crystal & space group & case & measured & functional & volume per atom [Å^3/atom] \\
\hline
silicon(IV) oxide (SiO$_2$) & P6$_2$22 & biaxial ε$_∥$ = +1.5%, (10-10) plane & unstrained SiO2 (P6222): volume 13.23 Å³/atom (diffraction) & non-SCC DFTB (tight binding) & 13.2 \\
4H-Ag & P63/mmc & - & volume 18.04 Å³/atom (diffraction) & vdW-DF-cx & 17.0 \\